First-principles data

Calculations on MgCdO₂ (R-3m, #166) with r2SCAN yield an atomic volume of 11.2 A^3/atom.

With r2SCAN, we obtain for SrOs₂P₂ (I4/mmm, #139) an atomic volume of 18.7 A^3/atom.

Calculations on Mg₃ZnAl₃Si₂ (P-62m, #189) with r2SCAN yield an atomic volume of 17.4 A^3/atom.

Measurements on SrSb2O6 (P-31m) find a volume of 14.35 Å³/atom (294 K, diffraction). Calculations on rosiaite-type SrSb₂O₆ with HSE06 yield an atomic volume of 14.5 A^3/atom.

In the lab, CuS (Cmcm) shows a volume of 16.71 Å³/atom (8 K, diffraction). With r2SCAN+rVV10, we obtain for low-temperature covellite (CuS) an atomic volume of 16.5 A^3/atom.

Calculations on NdPt₂O₄ (P4₂/mmc, #131) with r2SCAN+rVV10 yield an atomic volume of 13.7 A^3/atom.

Calculations on Y₃Ga₂As₂ (R-3m, #166) with r2SCAN yield an atomic volume of 23.1 A^3/atom.

Calculations on Ba3LuSb2O9 (Immm) with r2SCAN yield an atomic volume of 14.8 A^3/atom.

Calculations on Be(ClO₂)₂ (C2, #5) with r2SCAN yield an atomic volume of 15.7 A^3/atom.

Calculations on Mg2Rh4TlGe (P4/mmm) with r2SCAN yield an atomic volume of 15.0 A^3/atom.

With r2SCAN+rVV10, we obtain for LaTeCl (P4/nmm, #129) an atomic volume of 28.4 A^3/atom.

Calculations on (SCl₂)(Br₂) (Pmmn, #59) with r2SCAN+rVV10 yield an atomic volume of 29.4 A^3/atom.

With r2SCAN, we obtain for LaAgF₄ (P2₁/m, #11) an atomic volume of 14.8 A^3/atom.

Calculations on ScTiB₄ (P6/mmm, #191) with r2SCAN yield an atomic volume of 9.2 A^3/atom.

In the lab, KF (Fm-3m) shows a volume of 19.11 Å³/atom (diffraction). With r2SCAN, we obtain for rock salt KF an atomic volume of 18.8 A^3/atom.

With r2SCAN, we obtain for Ag₂AuI₃ (P3m1, #156) an atomic volume of 34.9 A^3/atom.

Calculations on TiBCl (P-3m1) with PBEsol yield an atomic volume of 14.0 A^3/atom.

Calculations on BaPtP (P-6m2, #187) with optB86b-vdW yield an atomic volume of 24.0 A^3/atom.

With r2SCAN, we obtain for Bi(IO3)2Cl (P3) an atomic volume of 21.0 A^3/atom.

Calculations on SrInGaTe₄ (I-4, #82) with HSE06 yield an atomic volume of 35.8 A^3/atom.

Calculations on CsLiS (P4/nmm, #129) with r2SCAN yield an atomic volume of 26.1 A^3/atom.

With HSE06, we obtain for K₂NaP (Cmcm, #63) an atomic volume of 32.3 A^3/atom.

With r2SCAN+rVV10, we obtain for Th₂PbSb (R-3m, #166) an atomic volume of 32.9 A^3/atom.

With r2SCAN, we obtain for Zr₃Ru₃As₂Se (P-62m, #189) an atomic volume of 16.5 A^3/atom.